TiSnPtS6 [#146], +2% biaxial strain in (0001), no Poisson relaxation / TASK (remark: doubtful) / m_e* 1.43 m0
ScZrNO2 [#74] / PBEsol0 / absorption edge at α = 10 μm⁻¹ 3.706 eV / reflectance R at λ = 589 nm 20.33 % / real refractive index (589 nm) 2.626 / absorption index k at 589 nm 0.194 / real refractive index (193 nm) 2.165 / absorption index k at 193 nm 1.471
Cs2CuIrI6 [#225] / r2SCAN meta-GGA / mass per unit volume 5.949 g/cm^3 / average nearest-neighbor distance 3.002 angstrom / lattice parameter along the a axis 11.27 angstrom / average distance from the I site to its 2 nearest neighbors 2.818 angstrom
Al4ZrGeS10 [#38] / HSE06 hybrid DFT (remark: doubtful) / m_e* 0.87 m0
VPt3Se6Te2 [#156] / MACE-MPA-0 (machine-learned potential) (remark: doubtful: it includes the strain energy of another functional's geometry) / E_form -0.41 eV per atom
Ca3SeO6 [#148] / HSE12s / computed direct band gap 6.001 eV / hole conductivity effective mass (directional harmonic mean) 2.256 m0
PAt3 [R-3], -0.75% biaxial strain in the (0001) plane / PET-MAD-S 1.6+D3(BJ) (machine-learned potential) (remark: doubtful: it relaxed to a cell whose proportions differ from the given one's by over 8%) / mean atomic volume 41.9 Å^3/atom
FeCu7 [#139], at the lattice parameters of FePd7 / HSE06 hybrid DFT / electronic density of states near the Fermi level (within about 0.2 eV) 0.225 states/eV per atom / spin polarisation near the Fermi level 2.90 % / largest atomic spin magnetic moment 3.658 Bohr magnetons
Pt5NiGeSi2 [#119] / PET-OMat-S (machine-learned potential) / mean atomic volume 15.7 Å^3/atom
LaCdGa [#194] / DFT (PBEsol) / bulk modulus B 61 GPa
Ba2MnSeO6 [#123], at the lattice parameters of Ba2MnTeO6 / HSE06 hybrid DFT / electronic density of states near the Fermi level (within about 0.2 eV) 0.093 states/eV per atom / spin polarisation near the Fermi level 30.61 % / largest atomic spin magnetic moment 3.700 Bohr magnetons
La2Li3AlSn4 [#115] / r2SCAN meta-GGA / mean atomic volume 23.3 Å^3/atom
Ca2HfBiO6 [R3], +3% uniaxial strain along [1-100] / MACE-MPA-0 (machine-learned potential) / mean atomic volume 14.6 Å^3/atom
Ti6PtIn [#200], pressure: 3 GPa / rev-vdW-DF2 / electronic density of states near the Fermi level (within about 0.2 eV) 1.190 states/eV per atom
monoclinic NbTe2 [C2/m], -0.5% biaxial strain in the (100) plane / PET-OMat-S (machine-learned potential) / ΔE vs. the undeformed cell 0.270 meV atom⁻¹ / mean in-plane normal stress in the tension-positive convention -0.320 GPa
SbBS [#166] / HSE06 hybrid DFT / electronic density of states near the Fermi level (within about 0.2 eV) 0.104 states/eV per atom
Zr2MnCu [P4/mmm], P4/mmm order with 67% unlike pairs / DFT (PBEsol) / mean atomic volume 16.1 Å^3/atom
Am2O2BrCl [#99], +1% equibiaxial strain in (100) / DFT (PBEsol) / mean atomic volume 18.5 Å^3/atom
NiAgIr3 [#8] / DFT (PBEsol) / computed E_gap 0.00 eV
C12H6N2O2S2 [#14], pressure: 4 GPa / rVV10 / mean atomic volume 9.7 Å^3/atom [observed: C12H6N2O2S2 (P21/c) at ambient pressure: volume 11.47 Å³/atom (171 K, diffraction)]
Mg5PdIn [#123] / r2SCAN meta-GGA / bulk modulus B 54 GPa
La4YZr3Bi2Sb2 [#5] / DFT (PBEsol) / E_form -0.74 eV per atom
Ag2MgSnS4 [#40] / PBE0 / computed E_gap 2.13 eV
In3GaN3Sb [#156], ε_[0001] = +1.5%, uniaxial / r2SCAN+rVV10 / mean atomic volume 18.6 Å^3/atom
TaSn3SSe7 [#156], -1% equibiaxial strain in (0001) / r2SCAN+D3(BJ) / lattice parameter along the a axis 3.687 angstrom / length of lattice vector c 24.93 angstrom / mass per unit volume 6.348 g/cm^3 / average nearest-neighbor distance 2.647 angstrom / shortest Se–neighbor distance in the first coordination shell 2.629 angstrom / maximum distance from Se to its first-shell neighbors 2.675 angstrom
Fe6Sc2N [#123] / PBEsol+SOC / electronic density of states near the Fermi level (within about 0.2 eV) 0.765 states/eV per atom / largest atomic spin magnetic moment 2.001 Bohr magnetons / maximum absolute site-resolved orbital moment m_orb 0.062 Bohr magnetons
CSi5 [#155], +0.5% equibiaxial strain in (0001) / N12 (remark: doubtful: the gap is so narrow that the bands may be crossed or inverted) / computed E_gap 0.07 eV
TaIr3O8 [R-3] / DFT (PBEsol) / bulk modulus B 318 GPa
InSnS3 [#12], at the lattice parameters of InGeS3 / HSE06+D3(BJ) / computed E_gap 1.63 eV
MoCoPt2 [#25], all spins aligned parallel / HISS / electronic density of states near the Fermi level (within about 0.4 eV) 0.351 states/eV per atom / spin polarisation near the Fermi level 23.98 % / largest atomic spin magnetic moment 2.426 Bohr magnetons
Co3PdNi2 [#10] / optB88-vdW+SOC / electronic density of states near the Fermi level (within about 0.2 eV) 1.149 states/eV per atom / largest atomic spin magnetic moment 1.726 Bohr magnetons / maximum absolute site-resolved orbital moment m_orb 0.084 Bohr magnetons
Nb2TiCrN4 [#74] / r2SCAN meta-GGA / mean atomic volume 10.0 Å^3/atom